Computed values

Q: What does DFT-PBE give for PbCdFe4Mn2 [R-3m]?
A: The mean density of states in a window of roughly ±0.2 eV centred on E_F is 1.215 states/eV per atom, the electron spin polarization in an energy window around E_F is -44.56 % and the maximum local spin moment is 2.733 μB.

Task: estimate the PBE+U result for V2SrRb2O7 [I4/mmm].
Answer: total magnetic moment per atom 0.00 μB/atom

Q: What does DFT (LDA) give for MnSiSb2 [P3m1] (+1.5% biaxial strain in the (0001) plane)?
A: The ε_⊥ (normal to the (0001) plane) is -1.050 %.

Task: estimate the HSE03 result for CuAg3I4 [P-43m] ((110) plane strained biaxially by +1.6%).
Answer: calculated min. direct gap 2.178 eV

Task: estimate the GFN1-xTB (tight binding) result for carborundum (SiC) [Pnnm].
Answer: wavenumber of the lowest-lying optical phonon at the Brillouin zone centre (negative if imaginary) 198.6 cm-1

Task: estimate the PET-MAD-S 1.6 (machine-learned potential) result for RbCsF2 [P4/mmm].
Answer: C44 8.35 GPa

Task: estimate the DFT-PBE result for SnSiO4 [P-6m2].
Answer: effective mass of electrons 0.53 m0

Task: estimate the non-SCC DFTB (tight binding) result for α-quartz silicon(IV) oxide [P3_221] ((0001) plane strained biaxially by +0.5%).
Answer: ΔE vs. the undeformed cell 0.137 meV/atom and mean in-plane stress σ_∥ (positive = tensile) 0.363 GPa

Q: What does DFT-PBEsol give for Bi6InTl5 [I4/mmm]?
A: The unit-cell parameter a is 5.915 angstrom, the c lattice constant is 20.28 angstrom, the density is 11.19 g/cm^3 and the mean nearest-neighbor separation is 3.357 angstrom.

In the lab, unstrained LiBr (NaCl structure, Fm-3m) shows a bulk modulus of 23.8 GPa (298 K, adiabatic).
Task: estimate the DFT-PBEsol result for lithium bromide (LiBr) [Fm-3m] (fixed LiCl cell).
Answer: bulk modulus 64 GPa

Q: What does DFT-PBE give for Zn3Cd3S4Se2 [P3m1]?
A: The unit-cell parameter a is 4.071 angstrom, the c lattice constant is 20.20 angstrom, the density is 4.694 g/cm^3 and the mean nearest-neighbor separation is 2.452 angstrom.

Task: estimate the PBE+D3(BJ) result for InB3N3As [Pmm2].
Answer: density 2.939 g/cm^3, mean nearest-neighbor separation 1.556 angstrom, unit-cell parameter a 2.610 angstrom, b 6.810 angstrom, c lattice constant 8.401 angstrom and mean distance between the In site and its first-shell neighbors 2.212 angstrom

Q: What does LAK give for zirconium orthogermanate (ZrGeO4) [P-4m2] (remark: doubtful)?
A: The directional harmonic mean hole mass ⟨1/m_h*⟩⁻¹ is 1.603 m0.

In the lab, NbK3O8 (I-42m) shows a highest zone-centre phonon of 840 cm⁻¹ (powder, room-temperature Raman).
Task: estimate the DFT-PBE result for NbK3O8 [I-42m] (remark: without LO-TO splitting).
Answer: highest phonon wavenumber at q = 0 (without LO–TO splitting) 883 cm-1

Q: What does DFT-PBEsol give for CuPt [P4/mmm] (remark: doubtful: it includes the strain energy of another functional's geometry)?
A: The energy per atom referenced to the CuPt-type structure is 38.11 meV/atom.

Q: What does DFT (r2SCAN) give for perovskite BaZrS3 [Pnma] (+1% biaxial strain in the (100) plane)?
A: The wavenumber of the lowest-lying optical phonon at the Brillouin zone centre (negative if imaginary) is 48.35 cm-1.